How well do first-principles methods describe C18H20N2O6S2 (C2)?

Volume. Calculations give 9.4 Å³/atom with r2SCAN+rVV10. In the lab it is 10.24 Å³/atom (293 K, diffraction).